DFT results

Calculations on HgCu₂Cl₄ (I4̄2m) with r²SCAN yield a formation enthalpy of -0.63 eV atom⁻¹.
Calculations on Ce₂AsO₂ (I4/mmm) with SevenNet-0 (machine-learned potential) yield a modulus of rigidity (Hill average) of 31.06 GPa, an aggregate Young's modulus Y (VRH) of 82.79 GPa, an elastic stiffness coefficient c11 of 160.4 GPa, an elastic stiffness coefficient c12 of 67.42 GPa, an elastic stiffness coefficient c13 of 46.20 GPa and an elastic stiffness coefficient c33 of 116.3 GPa.
Calculations on TiSiC₂ (P3m1) (-1.2% (0001) biaxial strain) with RPBE yield a strain energy of 3.822 meV per atom and a direction-averaged in-plane stress σ_ip (positive for tension) of -3.909 GPa.
With PBE, we obtain for Zr3SiO8 (C2/m) an avg. NN distance at the Zr site (6 neighbors) of 2.111 angstrom.
Calculations on MgZn2O3 (P-3m1) (+1.5% biaxial strain in the (0001) plane) with PBE+D3(BJ) yield a strain energy of 4.305 meV per atom and a direction-averaged in-plane stress σ_ip (positive for tension) of 4.695 GPa.
With PBE, we obtain for wurtzite InN (P63mc) (+1% biaxial strain in the (0001) plane) a unit-cell edge length a of 3.609 angstrom, a cell length c of 5.734 angstrom, a crystal density of 6.617 g cm⁻³, a mean NN distance of 2.190 angstrom, a distance from nitrogen to the closest atom in its first coordination shell of 2.190 angstrom and a d_max from N to its first coordination shell of 2.192 angstrom. In experiments on unstrained InN (hexagonal, P63mc), a = 3.533, c = 5.693 Å. In experiments on unstrained InN (wurtzite, P63mc), the density is 6810 kg/m³ (300 K).
With PET-OMAD-S (machine-learned potential), we obtain for W₄TaCN₄ (P6̄m2) (+1% (0001) biaxial strain) a strain energy of 3.661 meV per atom and a direction-averaged in-plane stress σ_ip (positive for tension) of 5.658 GPa.
With rSCAN, we obtain for HgCdS₂ (P4̄m2) a cell volume per atom of 25.7 Å3/atom.
With PBE+D3(BJ), we obtain for orthorhombic SiS2 (Ibam) a cell volume per atom of 23.7 Å3/atom. When SiS2 (Ibam) is measured, the volume is 24.65 Å³/atom (diffraction).
Calculations on VTiHfN₃ (I4mm) (+2.4% (001) biaxial strain) with PBEsol yield a DOS near E_F (about ±0.2 eV) of 0.584 states/eV per atom, a strain energy of 23.50 meV per atom and a direction-averaged in-plane stress σ_ip (positive for tension) of 15.11 GPa.
Calculations on Cd₂Mg₂SeTe₃ (Fmm2) (+2.4% (001) biaxial strain) with HSE06@PBE yield a theoretical minimum direct band gap of 2.056 eV.
Calculations on MoWO₆ (Fm3̄m) (+2.4% (001) biaxial strain) with HSE06@PBE (remark: doubtful: the smearing may have much effect on the result) yield a theoretical minimum direct band gap of 1.599 eV.